Calculated properties

WZnBa₂O₆ in Fm3̄m, No. 225 by PBE0 (remark: of the electrons alone, at long wavelengths) -> refractive index (RI) 2.07, birefringence δ 0.000
karelianite (V₂O₃) by HSE06+D3 -> elastic stiffness coefficient c33 366 GPa, elastic stiffness coefficient c44 103 GPa, elastic stiffness coefficient c66 101 GPa; vs observed: C33 316 GPa (high-temperature metallic phase, 298 K), C44 80 GPa (high-temperature metallic phase, 273 K)
Al₂MgO₄ spinel by r²SCAN0 -> Debye characteristic temperature 878 K; vs observed: Debye temperature 863 K (298 K, from elastic constants)
TaYBa₂O₆ in Fm3̄m, No. 225 by HSE06+D3 -> optical dielectric constant 4.07
K2Si4O9 in P63/m by revTPSS -> computed Eg^dir 5.24 eV
ZnCr2Se4 in Fd-3m by GGA-PBEsol (remark: in its own antiferromagnetic order) -> net spin moment 0.00 μB per atom; vs observed: saturation moment per atom 0.8571 μB (spinel, 2 K, magnetisation)
orthoferrite FeYO₃ by optB86b-vdW -> m_spin(Fe) 3.49 Bohr magnetons
rhombohedral FeBiO₃ in R3c, No. 161 by PBE0 -> computed Eg^dir 4.32 eV
rock-salt BaSe in Fm3̄m, No. 225, based on the r²SCAN-rVV10 crystal structure by PBE0 -> computed electronic band gap 3.48 eV; vs observed: band gap 3.6 eV
chalcopyrite FeAgSe₂ by LDA (remark: in its own antiferromagnetic order) -> net spin moment 0.00 μB per atom
IrS₂ in Pnma, No. 62 by GGA-PBE -> V/N 17.1 Å3/atom; vs observed: volume 16.54 Å³/atom (diffraction)
spinel Sn₃N₄ in Fd3̄m, No. 227 by r²SCANh -> a-axis lattice constant 9.001 Å; vs observed: a = 9.014 Å (powder X-ray diffraction)
SrSeO₄ in P2₁/c, No. 14, with r2SCAN cell and atomic positions by B3LYP -> computed electronic band gap 6.17 eV
marcasite-type OsP₂ by revTPSS -> a-axis lattice constant 5.100 Å, cell parameter along the b axis 5.899 Å, unit cell dimension c 2.901 Å; vs observed: a = 5.101, b = 5.902, c = 2.918 Å (diffraction, on the paper's own axes)
TiCoO₃ in R3̄, No. 148 by LAK -> a-axis lattice constant 5.098 Å, unit cell dimension c 14.005 Å; vs observed: a = 5.065, c = 13.92 Å (diffraction)
Mo₂FeRbO₈ in P3̄m1, No. 164 by LAK -> E_form -2.21 eV per atom